Calculated properties

At the PBEsol level, zinc blende ZnSe (under 0.5 GPa) shows a cell volume per atom of 22.2 A^3/atom. Measurements on ZnSe (F-43m) at ambient pressure find a volume of 22.76 Å³/atom (diffraction).

At the PBE level, CsCl-type MgPd shows a cell volume per atom of 16.2 A^3/atom. When it is measured, the volume is 15.78 Å³/atom (diffraction).